compound, space group, case, theory, remark, top zone-centre optical mode [cm-1], experiment
Al3P2N, Imm2, -, DFT (PBEsol), without LO-TO splitting, 656, -
HfSiC2, P-4m2, -, DFT (PBE), without LO-TO splitting, 732, -
zinc-blende GaAs, F-43m, +3% uniaxial strain along [001], DFT (PBEsol), without LO-TO splitting, 264, unstrained GaAs (F-43m): highest zone-centre phonon = 269 cm⁻¹ (far-infrared ellipsometry)
BaCu2Se2, I4/mmm, -, DFT (PBEsol), without LO-TO splitting, 184, -